DFT results

Sr₄LaO(BO₃)₃ (Cm, No. 8) | r2SCAN+rVV10 | heat of formation: -3.21 eV/atom
Sc₂SnTe₄ (C2/m, No. 12) | r2SCAN+rVV10 | heat of formation: -1.07 eV/atom
β-LiAlO₂ | HSE06 | computed minimum direct energy gap: 7.10 eV
RaHfO3 (Pm-3m), (211) surface | r²SCAN | surface energy per unit area: 1.39 J/m^2
LiAg7Al8S16 (I-4) | r²SCAN | calculated density: 3.68 g/cm^3 | energy above the convex hull of competing phases: 0 meV atom⁻¹ | cohesive energy: 4.03 eV/atom
Ba₂Cd (I4/mmm, No. 139) | r2SCAN+rVV10 | atomic volume: 45.9 Å³/atom; vs experiment: volume 46.23 Å³/atom (diffraction)
Sc₅O₂ (C2/c, No. 15) | r²SCAN | heat of formation: -1.79 eV/atom
Ba₂IrO₅ (Pnma, No. 62) | r2SCAN+rVV10 | elongation of the Wulff shape: 1.51 | ECS flatness: 1.18 | fraction of the Wulff shape covered by the predominant {hkl} family: 37 % | area-weighted mean surface energy from the Wulff construction: 0.864 J/m^2 | E_f of a 5 nm nanoparticle: -2.023 eV/atom | particle sphericity from the Wulff construction: 0.90
HfTaC (P3m1) | r²SCAN | area-weighted mean surface energy from the Wulff construction: 2.25 J/m^2 | fraction of the Wulff shape covered by the predominant {hkl} family: 69 % | ECS flatness: 1.055 | elongation of the Wulff shape: 1 | particle sphericity from the Wulff construction: 0.88 | E_f of a 5 nm nanoparticle: -0.390 eV/atom
CaIrCu (Imma, No. 74) | r²SCAN | heat of formation: -0.37 eV/atom
SrPd₂Ga₂ (P4/nmm, No. 129), (113) slab | r²SCAN | surface energy per unit area: 1.00 J/m^2
Nb2Co3Si (P63/mmc), compare: elements | RPBE | volume V from the Hammer–Hansen–Nørskov functional (RPBE): 13.07 Å³/atom | ΔE_f (RPBE): -0.434 eV/atom | highest RPBE on-site magnetic moment: 0.00 Bohr magnetons
Y4Te3S2 (C2/m) | r²SCAN | shear modulus of elasticity: 28 GPa | elastic modulus: 71 GPa
tellurobismuthite (Bi₂Te₃) | vdW-DF-cx | calculated density: 7.84 g/cm^3 | energy above the convex hull of competing phases: -54 meV atom⁻¹; vs experiment: density 7.86 g/cm³ (trigonal)
Bi2Fe4O9 (Pbam), compare: mixture | LDA | LDA equilibrium volume: 12.54 Å³/atom | E_f (LDA): -1.406 eV/atom | highest LDA on-site magnetic moment: 3.16 Bohr magnetons; vs experiment: volume 13.43 Å³/atom (diffraction)
LiNbTeO6 (R3) | r²SCAN | shear modulus of elasticity: 103 GPa | elastic modulus: 240 GPa